Computed values

crystal  space group  case  theory  remark  result  expt.
GaAlSb2  R3m  -  r²SCAN  without LO-TO splitting  highest Γ-point phonon frequency 322 cm-1  -
BiTaO4  Cm  -  HSE06  -  calculated smallest valence-to-conduction band gap at the same k-point 4.751 eV  BiTaO4 (P-1): band gap = 2.77 eV (powder, UV-visible diffuse reflectance)
Hf2S  P63/mmc  biaxial ε_∥ = -1.5%, (0001) plane  r²SCAN  -  out-of-plane strain ε_⊥ for the (0001) orientation 1.027 %  -
AlNaRb2Cl6  Fm-3m  -  HSE06  -  mean atomic volume 26 Å3/atom  -
AlZn2Au4  I4/mmm  -  PBEsol  -  lowest zone-center optical phonon frequency (negative if imaginary) -27.18 cm-1  -
MoTiS3Te  P3m1  -  PBEsol  doubtful: it includes the strain energy of another functional's geometry  E_f -0.9 eV/atom  -
CdHg4Se2Te3  Imm2  biaxial ε_∥ = +1%, (010) plane  PBEsol  -  energy difference ΔE with respect to the unstrained lattice 1.368 meV atom⁻¹; ⟨σ_∥⟩ (tension positive) 0.691 GPa  -
CoGe  Pnma  biaxial ε_∥ = -3%, (010) plane  r²SCAN  -  lowest zone-center optical phonon frequency (negative if imaginary) 106.2 cm-1  -
HfNiBi  F-43m  +3% biaxial strain in the (110) plane  HSE06  -  electronic DOS in a window of about ±0.2 eV centered on the Fermi energy 0.447 states/eV per atom; mean Fermi velocity ⟨v_F⟩ 6.240 10⁵ m/s; energy difference ΔE with respect to the unstrained lattice 17.32 meV atom⁻¹; ⟨σ_∥⟩ (tension positive) 4.670 GPa  -
β-Sn  -  biaxial ε_∥ = -0.8%, (100) plane  LDA  -  mean atomic volume 26 Å3/atom  unstrained Sn (I41/amd): volume = 27.06 Å³/atom (298 K, diffraction)
GaIn2NSb2  P3m1  -  HSE06  -  electronic DOS in a window of about ±0.2 eV centered on the Fermi energy 0.115 states/eV per atom  -
VF5  P4/n  at p = 6 GPa  LDA  -  calculated VBM–CBM gap 3.3 eV  -
Ga4BAs5  R3m  -0.5% uniaxial strain along [11-20]  r²SCAN  -  mean atomic volume 21 Å3/atom  -
NiSi2  Fm-3m  +1% uniaxial strain along [110]  GFN1-xTB (tight binding)  -  energy difference ΔE with respect to the unstrained lattice 0.022 meV atom⁻¹; applied uniaxial stress (σ > 0 for tension) 0.088 GPa  -
CdZr3Rh2  Fmmm  -  PET-MAD-S 1.6 (machine-learned potential)  doubtful: it relaxed to a cell whose proportions differ from the given one's by over 8%  mean atomic volume 21 Å3/atom  -
Li4Ag4Se3S  Cm  -  r²SCAN  -  average electron effective mass 0.24 m_e  -